Computed values

Crystal; Space group; Functional; Result; experiment
Zn4PS2I; I-4, no. 82; QSGW with the vertex; "QP energy gap at the vertex-corrected QSGW level 3.14 eV; Eg^dir (QSGW + vertex) 3.14 eV"; -
Zn2SiO4; I-42d, no. 122; QSGW with the vertex; "QP energy gap at the vertex-corrected QSGW level 6.66 eV; Eg^dir (QSGW + vertex) 6.74 eV"; Zn2SiO4 (willemite, R-3): band gap = 5.4 eV
chalcopyrite MgSiP2; -; QSGW with the vertex; "QP energy gap at the vertex-corrected QSGW level 2.38 eV; Eg^dir (QSGW + vertex) 2.38 eV"; band gap = 2.03 eV (chalcopyrite), band gap = 2.34 eV (chalcopyrite, UV-vis-NIR transmittance)
eulytine (Bi4Si3O12); -; QSGW with the vertex; "QP energy gap at the vertex-corrected QSGW level 6.91 eV; Eg^dir (QSGW + vertex) 7.00 eV"; optical gap = 4.35 eV (single crystal, transmission cut-off wavelength)
SbOF3; P21/m; QSGW with the vertex; "QP energy gap at the vertex-corrected QSGW level 7.69 eV; Eg^dir (QSGW + vertex) 8.03 eV"; -
orthorhombic SiSe2; Ibam; QSGW with the vertex; "QP energy gap at the vertex-corrected QSGW level 3.59 eV; Eg^dir (QSGW + vertex) 3.83 eV"; SiSe2 (phase not stated): band gap = 2.4 eV
SrBiSbO6; P312, no. 149; QSGW with the vertex; "QP energy gap at the vertex-corrected QSGW level 4.50 eV; Eg^dir (QSGW + vertex) 4.63 eV"; -
tetragonal TlInSe2; I4/mcm, no. 140; QSGW with the vertex; "QP energy gap at the vertex-corrected QSGW level 1.64 eV; Eg^dir (QSGW + vertex) 1.64 eV"; band gap = 1.18 eV (300 K, optical absorption edge), smallest direct gap = 1.36 eV (TlSe type, single crystal, forbidden direct transition fit, optical absorption)
BaAl2Si2O8; P-3, no. 147; QSGW with the vertex; "QP energy gap at the vertex-corrected QSGW level 9.33 eV; Eg^dir (QSGW + vertex) 9.52 eV"; -
KScSeS; R3m, no. 160; QSGW with the vertex; "QP energy gap at the vertex-corrected QSGW level 3.06 eV; Eg^dir (QSGW + vertex) 3.87 eV"; -
ordered SnSe0.5S0.5; R3m, no. 160; QSGW with the vertex; QP energy gap at the vertex-corrected QSGW level 0.00 eV; -
half-Heusler NbIrSn; -; QSGW with the vertex; "QP energy gap at the vertex-corrected QSGW level 0.91 eV; Eg^dir (QSGW + vertex) 1.36 eV"; -